compound; symmetry; case; theory; remark; result; measured
delta-Ni2Al3; -; uniaxial [11-20] strain of -2%; r2SCAN; -; "cell length a 4.006 Å; unit cell dimension c 4.877 Å; density 4.925 g/cm3; avg. NN distance rNN 2.408 Å; smallest first-neighbour distance of nickel 2.394 Å; d_max from Ni to its first coordination shell 2.740 Å"; "unstrained Ni2Al3 (P-3m1): density = 4.9 g/cm³; unstrained Ni2Al3 (Ni2Al3 type, P-3m1): a = 4.036, c = 4.9 Å"
In2KClBr2; I4/mmm; -; r2SCAN; -; "cell length a 4.616 Å; unit cell dimension c 19.69 Å; density 3.673 g/cm3; avg. NN distance rNN 3.219 Å"; -
chalcopyrite GaCuTe2; -; uniaxial [110] strain of -3%; HSE06; -; "cell length a 5.974 Å; unit cell dimension c 12.22 Å; density 5.919 g/cm3; avg. NN distance rNN 2.587 Å; smallest first-neighbour distance of tellurium 2.574 Å; d_max from Te to its first coordination shell 2.641 Å"; unstrained GaCuTe2 (chalcopyrite, I-42d): a = 6.013, c = 11.92 Å, density = 5.99 g/cm³
FeC2N2S2; C2/m; uniaxial [100] strain of +1.5%; r²SCAN+rVV10; not the ground state; "cell length a 10.70 Å; b-axis length 3.673 Å; density 2.463 g/cm3; avg. NN distance rNN 1.425 Å; smallest first-neighbour distance of sulfur 1.644 Å; d_max from S to its first coordination shell 1.644 Å"; FeC2N2S2 (C2/m): a = 10.63, b = 3.742, c = 6.168 Å (10 K, neutron powder diffraction, on the paper's own axes)
Cd3ZnTe3S; Pmm2; -2% uniaxial strain along [001]; HSE06; -; "cell length a 4.444 Å; b-axis length 9.065 Å; unit cell dimension c 6.111 Å; density 5.514 g/cm3; avg. NN distance rNN 2.629 Å; smallest first-neighbour distance of sulfur 2.504 Å"; -
RuRhPbO6; P312; at 8 GPa; r2SCAN; -; "cell length a 5.101 Å; unit cell dimension c 4.560 Å; density 8.197 g/cm3; avg. NN distance rNN 1.973 Å; average distance from the Rh site to its 6 nearest neighbors 1.976 Å"; -
FeN; I4/mmm; -; PBEsol; -; "cell length a 2.840 Å; unit cell dimension c 4.006 Å; density 7.180 g/cm3; avg. NN distance rNN 2.003 Å"; -
inverse Heusler SnRuMn2; F-43m; -; r2SCAN; -; "cell length a 6.311 Å; density 8.713 g/cm3; avg. NN distance rNN 2.733 Å"; -